| formula | space group | system | functional | remark | result | experiment |
|---|---|---|---|---|---|---|
| F$_6$HgKLi | P312, trigonal | - | PBEsol | doubtful: the average over energy may be far from the value at the Fermi level itself, and can even change the other way | electronic DOS in a window of about ±0.4 eV centered on the Fermi energy 0.610 states/eV per atom | - |
| Cu$_4$Rh | I4/m, tetragonal | neutral rhodium vacancy defect, 30-atom simulation cell | BEEF-vdW | - | electronic DOS in a window of about ±0.4 eV centered on the Fermi energy 0.516 states/eV per atom | - |
| GeO$_6$Pd$_2$ | C2/m, monoclinic | 2D sheet, number of layers: 1 | HSEsol | - | electron affinity 6.18 eV | - |
| Hf$_3$InTi | Cmcm, orthorhombic | tantalum substitutional on hafnium (site 2 of 3), Ta doping level: 3.33% | HSE06 | - | electronic DOS in a window of about ±0.4 eV centered on the Fermi energy 0.684 states/eV per atom | - |
| Na2H4AlO4Cl | P4/nmm | neutral Na vacancy, 48-atom cell | PBEsol | - | average outward displacement of the defect's nearest neighbors 0.184 Å; greatest distance moved by any host atom 0.205 Å | - |
| NbRu2Al | Fm-3m | Au substituting for Al, 1 in 8 | r2SCAN | - | substitution energy 3.12 eV | - |
| Ni$_4$PtSc$_5$ (101) surface | P4/mmm, tetragonal | 9.3 Å slab | r2SCAN+rVV10 | - | E$_{vac}$ − E$_F$ 3.79 eV | - |
| Mo$_6$NbTi | Amm2, orthorhombic | neutral titanium on the molybdenum site (site 1 of 4), 32-atom simulation cell | OFR2 | - | electronic DOS in a window of about ±0.4 eV centered on the Fermi energy 0.741 states/eV per atom | - |
| HfTaPd6 | P63/mmc | neutral Pd-on-Ta antisite, 48-atom cell, from the pure elements | BLYP | doubtful: it includes the strain energy of another functional's geometry | formation energy E$_f$ 0.00 eV | - |
| AuInLa | - | (001)-oriented film, roughly 12 angstroms thick, using the ordered phase's crystallographic axes, outermost lanthanum atoms replaced by calcium | HISS+SOC | - | E$_{vac}$ − E$_F$ 3.10 eV | - |
| NiO$_6$PtSr$_2$ | R$\bar{3}$, rhombohedral | - | PBEsol+DMFT | - | maximum long-time d-shell magnetic moment in the paramagnetic phase 0.241 Bohr magnetons; highest instantaneous on-site magnetic moment of the d electrons 1.282 Bohr magnetons | - |
| Co$_3$Ga$_2$V | P4/mmm, tetragonal | - | AM05 | doubtful: it includes the strain energy of another functional's geometry | formation energy -0.28 eV per atom | - |
| MoO$_3$-II | P2$_1$/m, monoclinic | - | r2SCAN+rVV10 | - | volume 12.3 Å3/atom | MoO3 (Pnma): volume 12.68 Å³/atom (293 K, diffraction) |
| MgTe | R3m, rhombohedral | selenium substitutional on tellurium (site 1 of 3), 1-in-21 replacement | HSE06 | - | unit-cell parameter a 4.558 Å; unit-cell parameter c 33.39 Å; average bond length at the dopant site (4 nearest neighbors) 2.622 Å; per-atom volume change ΔV/V$_0$ -1.166 % | - |
| YScN2 | P2/m | neutral N vacancy (site 2 of 4), 24-atom cell, from the pure elements | r2SCAN+D3(BJ)-ATM+SOC | doubtful: it includes the strain energy of another functional's geometry | formation energy E$_f$ 3.83 eV | - |
| orthorhombic O$_3$W | Pbcn, orthorhombic | hafnium substitutional on tungsten, 1-in-8 replacement | B3PW91 | doubtful: the k-mesh, or the interpolation on it, may be too coarse | calculated widest band gap in the vicinity of the Fermi level 2.416 eV; total spin magnetic moment of the cell 0.500 Bohr magnetons; maximum site-projected spin moment 0.075 Bohr magnetons | undoped O3W (phase not stated): band gap 2.8 eV (indirect, approximate) |
| Pt$_2$RhSc | P4/mmm, tetragonal | hafnium substitutional on scandium, 1-in-8 replacement | r2SCAN | - | electronic DOS in a window of about ±0.4 eV centered on the Fermi energy 0.739 states/eV per atom | - |
| AlNbO$_4$ (010) surface | C2/c, monoclinic | 10.1 Å slab | r2SCAN | - | E$_{surf}$ 1.68 J/m2 | - |
| Mn$_3$Ru$_3$V$_2$ | R3m, rhombohedral | silver substitutional on ruthenium (site 2 of 3), 1-in-12 replacement | PET-OMat-S (machine-learned potential) | - | substitution energy 1.74 eV | - |
| MoNbS$_2$Se$_2$ | Pm, monoclinic | - | LDA | - | electronic DOS in a window of about ±0.4 eV centered on the Fermi energy 0.383 states/eV per atom | - |
| IrLaNi$_2$ | R3m, rhombohedral | silver substitutional on iridium, 1-in-8 replacement | SOGGA | - | electronic DOS in a window of about ±0.4 eV centered on the Fermi energy 0.900 states/eV per atom | - |
| MoTi$_4$ (010) surface | P2$_1$/m, monoclinic | 8.7 Å slab | EAM (force field) | doubtful | E$_{surf}$ 1.47 J/m2 | - |
| AgAuS | P2$_1$/m, monoclinic | - | B1WC | - | calculated widest band gap in the vicinity of the Fermi level 1.402 eV; calculated ε(lowest unoccupied) − ε(highest occupied) 1.402 eV | - |
| Co$_3$NiPd | Cmcm, orthorhombic | - | BEEF-vdW | - | net magnetization 1.20 μB per atom | - |